Calculated properties

We ran HISS on SrAg$_{4}$Sb$_{2}$ (R$\bar{3}$m, no. 166) and found that its calculated bandgap is 0.00 eV.
We ran PBEsol+DMFT on Ti$_{4}$CN$_{2}$O (P2/m, no. 10) and found that its calculated bandgap is 0.00 eV.
We ran HSE06 on wurtzite BeO (P63mc) (+6.75% shear strain between [1-100] and [11-20]) and found that its calculated bandgap is 9.37 eV. In the lab, unstrained BeO (wurtzite, P63mc) shows a band gap of 10.6 eV.
When YB (R$\bar{3}$m, no. 166) is calculated with PBEsol, the calculated bandgap is 0.00 eV.
We ran WC on orthorhombic perovskite TiBaO$_{3}$ (shear strain of +2.25% between the [100] and [001] directions) and found that its calculated bandgap is 2.30 eV. In experiments on unstrained TiBaO3 (tetragonal, P4mm), the band gap is 3.3 eV.
We ran r2SCAN on CdY3C (Pm-3m) and found that its calculated bandgap is 0.00 eV.
When Al$_{7}$Ag (Fm$\bar{3}$m, no. 225) is calculated with vdW-DF3-opt1, the calculated bandgap is 0.00 eV.
When Cu3Au-type Ni$_{3}$Mn ((001)-plane biaxial strain: -0.8%) is calculated with TM, the calculated bandgap is 0.00 eV. Experiment gives unstrained Ni3Mn (ordered fcc, Pm-3m) a band gap of 0 eV (metallic, no gap).
When Ni$_{2}$YSi$_{2}$ (I4/mmm, no. 139) is calculated with HSE12s, the calculated bandgap is 0.00 eV.
We ran HISS on AuBa$_{2}$ (I4/mmm, no. 139) and found that its calculated bandgap is 0.00 eV.
We ran LDA on L21 AlFe$_{2}$Ta and found that its calculated bandgap is 0.19 eV.
We ran WC on Au$_{3}$Sr$_{2}$Ge (R$\bar{3}$m, no. 166) ((0001)-plane biaxial strain: +1.5%) and found that its calculated bandgap is 0.00 eV.